Formula & Symmetry & Case & Method & Remark & Result & measured \\
\hline
rhombohedral CdSnN2 (cadmium tin nitride) & R3m & - & MACE-MPA-0 (machine-learned potential) & - & Voigt–Reuss–Hill shear modulus 37.48 GPa; Young's modulus (Voigt–Reuss–Hill average) 102.0 GPa; elastic stiffness c11 180.2 GPa; elastic stiffness c12 97.33 GPa; elastic stiffness c13 82.27 GPa; elastic stiffness c33 211.2 GPa & - \\
rhombohedral PbPtCl6 (lead hexachloroplatinate) & R-3m & - & SevenNet-l3i5 (machine-learned potential) & doubtful: it relaxed to a cell whose proportions differ from the given one's by over 8% & Voigt–Reuss–Hill shear modulus 5.94 GPa; Young's modulus (Voigt–Reuss–Hill average) 15.78 GPa; elastic stiffness c11 16.91 GPa; elastic stiffness c12 9.03 GPa; elastic stiffness c13 11.10 GPa; elastic stiffness c33 62.64 GPa & - \\
cubic perovskite strontium hafnate & - & - & MACE-MPA-0 (machine-learned potential) & - & Voigt–Reuss–Hill shear modulus 98.94 GPa; Young's modulus (Voigt–Reuss–Hill average) 247.1 GPa; elastic stiffness c11 333.0 GPa; elastic stiffness c12 79.18 GPa; elastic stiffness c44 83.70 GPa; isotropic Poisson ratio (VRH) 0.249 & SrHfO3 (orthorhombic perovskite, Pnma): shear modulus 87.9 GPa (ceramic, 298 K, 91% dense, ultrasonic pulse-echo); SrHfO3 (perovskite, Pnma): Young's modulus 194 GPa \\
rocksalt scandium nitride & - & - & DFT-PBE & - & Voigt–Reuss–Hill shear modulus 158.1 GPa; Young's modulus (Voigt–Reuss–Hill average) 375.7 GPa; elastic stiffness c11 393.7 GPa; elastic stiffness c12 104.8 GPa; elastic stiffness c44 167.8 GPa; isotropic Poisson ratio (VRH) 0.189 & - \\
orthorhombic NbMo2TiO8 & Pmmm & - & PET-OMat-S (machine-learned potential) & doubtful: it relaxed to a cell whose proportions differ from the given one's by over 8% & Voigt–Reuss–Hill shear modulus 67.13 GPa; Young's modulus (Voigt–Reuss–Hill average) 181.3 GPa; isotropic Poisson ratio (VRH) 0.350; vL (polycrystal) 7.367 km s⁻¹; transverse wave speed cT in a polycrystalline solid 3.536 km s⁻¹; elastic Debye temperature θD 518.9 K & - \\
GeC3O8 & C2 & - & MACE-MPA-0 (machine-learned potential) & - & Voigt–Reuss–Hill shear modulus 66.81 GPa; Young's modulus (Voigt–Reuss–Hill average) 152.3 GPa; isotropic Poisson ratio (VRH) 0.140; vL (polycrystal) 6.773 km s⁻¹; transverse wave speed cT in a polycrystalline solid 4.382 km s⁻¹; elastic Debye temperature θD 678.0 K & - \\
rhombohedral Ga5PAs4 & R3m & - & PET-MAD-S 1.6 (machine-learned potential) & - & Voigt–Reuss–Hill shear modulus 41.98 GPa; Young's modulus (Voigt–Reuss–Hill average) 103.8 GPa; elastic stiffness c11 129.3 GPa; elastic stiffness c12 37.75 GPa; elastic stiffness c13 29.54 GPa; elastic stiffness c33 137.9 GPa & - \\
CdHgZnTe3 & P3m1 & - & DFT-PBE & - & Voigt–Reuss–Hill shear modulus 14.60 GPa; Young's modulus (Voigt–Reuss–Hill average) 38.70 GPa; elastic stiffness c11 58.30 GPa; elastic stiffness c12 26.84 GPa; elastic stiffness c13 23.70 GPa; elastic stiffness c33 67.91 GPa & - \\
tetragonal K2Ca2AsBi & P4mm & - & DFT-PBE & - & Voigt–Reuss–Hill shear modulus 9.63 GPa; Young's modulus (Voigt–Reuss–Hill average) 24.66 GPa; elastic stiffness c11 38.91 GPa; elastic stiffness c12 3.69 GPa; elastic stiffness c13 13.15 GPa & - \\
trigonal AlGa3As3Sb & P3m1 & - & GFN1-xTB (tight binding) & - & Voigt–Reuss–Hill shear modulus 23.35 GPa; Young's modulus (Voigt–Reuss–Hill average) 61.91 GPa; elastic stiffness c11 90.85 GPa; elastic stiffness c12 49.29 GPa; elastic stiffness c13 32.43 GPa; elastic stiffness c33 122.6 GPa & - \\
rhombohedral CdMgSe2 & R3m & - & SevenNet-0+D3(BJ) (machine-learned potential) & - & Voigt–Reuss–Hill shear modulus 15.20 GPa; Young's modulus (Voigt–Reuss–Hill average) 41.32 GPa; elastic stiffness c11 76.26 GPa; elastic stiffness c12 39.81 GPa; elastic stiffness c13 34.52 GPa; elastic stiffness c33 70.24 GPa & - \\
cubic BiNa3Se4 & I-43m & - & DFT-r2SCAN & - & Voigt–Reuss–Hill shear modulus 3.22 GPa; Young's modulus (Voigt–Reuss–Hill average) 9.19 GPa; elastic stiffness c11 33.47 GPa; elastic stiffness c12 15.62 GPa; elastic stiffness c44 1.36 GPa & - \\
orthorhombic PdRbCsIBr5 & Imm2 & - & rev-vdW-DF2 & - & Voigt–Reuss–Hill shear modulus 7.18 GPa; Young's modulus (Voigt–Reuss–Hill average) 18.52 GPa; isotropic Poisson ratio (VRH) 0.289; vL (polycrystal) 2.289 km s⁻¹; transverse wave speed cT in a polycrystalline solid 1.246 km s⁻¹; elastic Debye temperature θD 127.8 K & - \\
rhombohedral AlP (aluminum phosphide) & R-3m & - & GFN1-xTB (tight binding) & - & Voigt–Reuss–Hill shear modulus 27.01 GPa; Young's modulus (Voigt–Reuss–Hill average) 69.62 GPa; elastic stiffness c11 84.09 GPa; elastic stiffness c12 30.39 GPa; elastic stiffness c13 35.98 GPa; elastic stiffness c33 135.3 GPa & - \\
trigonal AlInCu2S4 & P-3m1 & - & SevenNet-l3i5 (machine-learned potential) & - & Voigt–Reuss–Hill shear modulus 15.94 GPa; Young's modulus (Voigt–Reuss–Hill average) 44.25 GPa; elastic stiffness c11 76.39 GPa; elastic stiffness c12 35.34 GPa; elastic stiffness c13 52.61 GPa; elastic stiffness c33 251.2 GPa & - \\
tetragonal ZrSiS (zirconium silicon sulfide) & P4/nmm & - & PET-OMat-S (machine-learned potential) & - & Voigt–Reuss–Hill shear modulus 91.76 GPa; Young's modulus (Voigt–Reuss–Hill average) 222.8 GPa; elastic stiffness c11 263.9 GPa; elastic stiffness c12 77.92 GPa; elastic stiffness c13 73.23 GPa; elastic stiffness c33 201.1 GPa & - \\
monoclinic GeSi9 & Cm & - & Tersoff (force field) & - & Voigt–Reuss–Hill shear modulus 52.69 GPa; Young's modulus (Voigt–Reuss–Hill average) 133.5 GPa; isotropic Poisson ratio (VRH) 0.267; theoretical Vickers hardness (Hv, empirical model) 7.956 GPa; vL (polycrystal) 7.884 km s⁻¹; transverse wave speed cT in a polycrystalline solid 4.446 km s⁻¹ & - \\
rhombohedral Sn2InCuO6 & R3 & - & MACE-MPA-0 (machine-learned potential) & - & Voigt–Reuss–Hill shear modulus 46.02 GPa; Young's modulus (Voigt–Reuss–Hill average) 121.5 GPa; elastic stiffness c11 236.6 GPa; elastic stiffness c12 121.7 GPa; elastic stiffness c13 65.12 GPa; elastic stiffness c33 121.1 GPa & - \\
cubic germanium telluride & Fm-3m & - & DFT-r2SCAN & - & Voigt–Reuss–Hill shear modulus 45.59 GPa; Young's modulus (Voigt–Reuss–Hill average) 106.0 GPa; elastic stiffness c11 161.1 GPa; elastic stiffness c12 -2.08 GPa; elastic stiffness c44 30.22 GPa & GeTe (R3m): shear modulus 20 GPa (resonant ultrasound spectroscopy at room temperature); GeTe (rhombohedral, R3m): Young's modulus 58.5 GPa (ceramic, 300 K, derived from ultrasonic sound velocities) \\
Au2Ga2S3Se & Pm & - & PET-MAD-S 1.6 (machine-learned potential) & - & Voigt–Reuss–Hill shear modulus 32.38 GPa; Young's modulus (Voigt–Reuss–Hill average) 84.76 GPa; isotropic Poisson ratio (VRH) 0.309; vL (polycrystal) 3.907 km s⁻¹; transverse wave speed cT in a polycrystalline solid 2.056 km s⁻¹; elastic Debye temperature θD 255.6 K & - \\
trigonal Al5GaP3As3 & P3m1 & - & GFN1-xTB (tight binding) & - & Voigt–Reuss–Hill shear modulus 33.38 GPa; Young's modulus (Voigt–Reuss–Hill average) 85.81 GPa; elastic stiffness c11 116.0 GPa; elastic stiffness c12 48.79 GPa; elastic stiffness c13 33.53 GPa; elastic stiffness c33 136.1 GPa & - \\
GeZrO4 & R-3m & - & MACE-MPA-0+D3(BJ) (machine-learned potential) & doubtful: it relaxed to a cell whose proportions differ from the given one's by over 8% & Voigt–Reuss–Hill shear modulus 73.07 GPa; Young's modulus (Voigt–Reuss–Hill average) 197.4 GPa; elastic stiffness c11 313.2 GPa; elastic stiffness c12 169.7 GPa; elastic stiffness c13 190.7 GPa; elastic stiffness c33 261.8 GPa & - \\
rhombohedral AlScLuYO6 & R3 & - & MACE-MPA-0 (machine-learned potential) & - & Voigt–Reuss–Hill shear modulus 77.19 GPa; Young's modulus (Voigt–Reuss–Hill average) 200.8 GPa; elastic stiffness c11 302.3 GPa; elastic stiffness c12 144.2 GPa; elastic stiffness c13 103.3 GPa; elastic stiffness c33 230.3 GPa & - \\
orthorhombic NbTiN2 & Pmm2 & - & SevenNet-l3i5 (machine-learned potential) & - & Voigt–Reuss–Hill shear modulus 146.2 GPa; Young's modulus (Voigt–Reuss–Hill average) 364.3 GPa; isotropic Poisson ratio (VRH) 0.246; vL (polycrystal) 8.082 km s⁻¹; transverse wave speed cT in a polycrystalline solid 4.690 km s⁻¹; elastic Debye temperature θD 706.6 K & - \\
Ba3LaAs2 & Immm & - & MACE-MPA-0 (machine-learned potential) & - & Voigt–Reuss–Hill shear modulus 15.65 GPa; Young's modulus (Voigt–Reuss–Hill average) 39.76 GPa & - \\
orthorhombic SnTe (tin telluride) & Pnma & - & rVV10 & - & Voigt–Reuss–Hill shear modulus 11.28 GPa; Young's modulus (Voigt–Reuss–Hill average) 29.23 GPa; isotropic Poisson ratio (VRH) 0.296 & SnTe (Fm-3m): shear modulus 20.8 GPa (isotropic average of measured elastic constants), Young's modulus 51.2 GPa (ultrasonic pulse echo), Poisson's ratio 0.267 (isotropic average of measured elastic constants) \\
hcp Al & P63/mmc & - & SevenNet-l3i5 (machine-learned potential) & - & Voigt–Reuss–Hill shear modulus 17.27 GPa; Young's modulus (Voigt–Reuss–Hill average) 48.08 GPa; elastic stiffness c11 116.1 GPa; elastic stiffness c12 73.85 GPa; elastic stiffness c13 58.23 GPa; elastic stiffness c33 79.67 GPa & Al (Fm-3m): shear modulus 26.1 GPa, Young's modulus 70 GPa (bulk) \\
cubic HgAg3 & Pm-3m & on the lattice of Ti3Hg & PET-OMAD-S (machine-learned potential) & - & Voigt–Reuss–Hill shear modulus 39.48 GPa; Young's modulus (Voigt–Reuss–Hill average) 107.1 GPa; elastic stiffness c11 160.5 GPa; elastic stiffness c12 105.3 GPa; elastic stiffness c44 50.19 GPa; isotropic Poisson ratio (VRH) 0.356 & - \\
Ba3CaN2O & P4/mmm & - & MACE-MPA-0 (machine-learned potential) & - & Voigt–Reuss–Hill shear modulus 22.31 GPa; Young's modulus (Voigt–Reuss–Hill average) 58.05 GPa; elastic stiffness c11 73.80 GPa; elastic stiffness c12 24.53 GPa; elastic stiffness c13 37.80 GPa; elastic stiffness c33 101.5 GPa & - \\
monoclinic Ga7P4Sb3 & Cm & - & PET-MAD-S 1.6 (machine-learned potential) & - & Voigt–Reuss–Hill shear modulus 40.49 GPa; Young's modulus (Voigt–Reuss–Hill average) 99.94 GPa; isotropic Poisson ratio (VRH) 0.234; theoretical Vickers hardness (Hv, empirical model) 6.114 GPa; vL (polycrystal) 4.871 km s⁻¹; transverse wave speed cT in a polycrystalline solid 2.870 km s⁻¹ & - \\
Cd6S2SeTe3 & Cm & - & PET-MAD-S 1.6 (machine-learned potential) & - & Voigt–Reuss–Hill shear modulus 12.88 GPa; Young's modulus (Voigt–Reuss–Hill average) 35.26 GPa & - \\
Ag (silver) & - & - & SevenNet-0 (machine-learned potential) & - & Voigt–Reuss–Hill shear modulus 15.75 GPa; Young's modulus (Voigt–Reuss–Hill average) 44.67 GPa; elastic stiffness c11 104.2 GPa; elastic stiffness c12 84.41 GPa; elastic stiffness c44 21.49 GPa & shear modulus 30 GPa (fcc), Young's modulus 76 GPa (fcc), C11 124 GPa (single crystal, 300 K), C12 90 GPa (fcc, single crystal), C44 46.1 GPa (A1, single crystal, 298 K, adiabatic) \\